Calculated properties

When LaLiZn2Al intermetallic [No. 44] is calculated with HSE06 (remark: doubtful: it includes the strain energy of another functional's geometry), the formation enthalpy is -0.26 eV/atom.
When Mg4Te3Se [Pmm2] is calculated with HSE06, the calculated energy band gap is 2.89 eV.
We ran HSE06 on InZnAsSe [No. 160] (under biaxial strain of +0.5% in the (0001) plane) and found that its calculated minimum direct band gap is 0.974 eV, its elastic strain energy is 0.379 meV/atom and its average of the two in-plane principal stresses (tension taken as positive) is 0.604 GPa.
We ran HISS on the copper thallium oxide CuTlO2 [No. 166] and found that its cell volume per atom is 14.7 Å³ per atom.
We ran MACE-MPA-0 (machine-learned potential) on SnCs2S2O8 [No. 166] (remark: without LO-TO splitting) and found that its top zone-centre optical mode is 1107 cm-1.
We ran r2SCAN on CuCdGe2P4 [No. 82] and found that its calculated energy band gap is 0.00 eV.
When Al2Ga2BP5 [No. 160] is calculated with mBEEF (remark: doubtful: it includes the strain energy of another functional's geometry), the formation enthalpy is -0.42 eV/atom.
When VMgPO2F8 [No. 8] is calculated with HSE06+D3(BJ), the calculated minimum direct band gap is 4.043 eV.
We ran LDA on Y2H2SOSe2 [No. 6] and found that its electron band mass is 1.07 m0.
We ran PBEsol on RuPSe [No. 14] and found that its Hill shear modulus is 111.0 GPa, its VRH-averaged elastic modulus E is 274.1 GPa, its Poisson's ratio (Hill) is 0.235, its polycrystalline longitudinal sound velocity is 6.634 km/s and its speed of sound (shear waves, polycrystal) is 3.906 km/s.
When Ga2MgGeN4 [No. 121] is calculated with r2SCAN, the bulk modulus B0 is 183 GPa.
We ran PET-MAD-S 1.6 (machine-learned potential) on MgSr5Se4S2 [No. 12] and found that its Hill shear modulus is 31.63 GPa, its VRH-averaged elastic modulus E is 78.23 GPa, its highest zone-center phonon frequency of the computed cell is 240.6 cm-1, its Poisson's ratio (Hill) is 0.237, its polycrystalline longitudinal sound velocity is 4.699 km/s and its speed of sound (shear waves, polycrystal) is 2.760 km/s.
We ran LDA on Hf3S2Se2Te2 [No. 156] ((0001) biaxial strain, ε∥ = -2.25%, ε⊥ = 0) and found that its electronic DOS in a window of about ±0.2 eV centered on the Fermi energy is 0.245 states/eV per atom.
We ran vdW-DF3-opt1 on Ta2MoCN2 [Pm] and found that its calculated energy band gap is 0.00 eV.
We ran r2SCAN on AlGaCu2OSe3 [No. 1] (remark: without LO-TO splitting) and found that its top zone-centre optical mode is 669 cm-1.
When W2CrSe4Te2 [P3m1] (-1.2% uniaxial strain along [0001]) is calculated with GW (G₀W₀@HSE06) (remark: not the ground state; doubtful: the differences between the cells may be largely numerical noise or rounding), the calculated energy band gap is 0.88 eV.
We ran PBE0+SOC on the silver lithium aluminum selenide AgLiAl2Se4 [No. 82] and found that its c44 is 27.81 GPa, its highest zone-center phonon frequency of the computed cell is 370.4 cm-1, its Poisson's ratio (Hill) is 0.317, its polycrystalline longitudinal sound velocity is 4.192 km/s, its speed of sound (shear waves, polycrystal) is 2.172 km/s and its Debye characteristic temperature from elastic data is 251.1 K.
When nickel oxide [No. 166] (uniaxial [11-20] strain of -2.25%) is calculated with rigid-ion Morse (force field), the highest zone-center phonon frequency of the computed cell is 731.9 cm-1, the elastic strain energy is 4.488 meV/atom and the tension-positive uniaxial stress is -7.006 GPa.
When 10H-zinc sulfide [No. 186] (under biaxial strain of -1.5% in the (11-20) plane) is calculated with Stillinger-Weber (force field), the cell volume per atom is 19.5 Å³ per atom. When unstrained ZnS (10-layer polytype, P63mc) is measured, the volume is 19.76 Å³/atom (diffraction).
When Rh6Sm2BC [No. 225] is calculated with HSE06, the electronic DOS in a window of about ±0.4 eV centered on the Fermi energy is 0.972 states/eV per atom, the spin polarization around the Fermi energy is 86.05 % and the maximum spin magnetic moment on a single atom is 5.250 μ_B.
We ran LDA on the indium gallium aluminum nitride In2GaAl2N5 [No. 160] and found that its electron band mass is 0.14 m0.
When ZrTiPd intermetallic [No. 129] is calculated with rev-vdW-DF2, the cell volume per atom is 17.8 Å³ per atom.
When the magnesium cadmium zinc selenide MgCd2ZnSe4 [No. 160] is calculated with rMGGAC, the electron band mass is 0.18 m0.
When calcium oxide ((111) biaxial strain, ε∥ = +1.6%, ε⊥ = 0) is calculated with LDA, the elastic strain energy is 6.106 meV/atom and the average of the two in-plane principal stresses (tension taken as positive) is 4.649 GPa.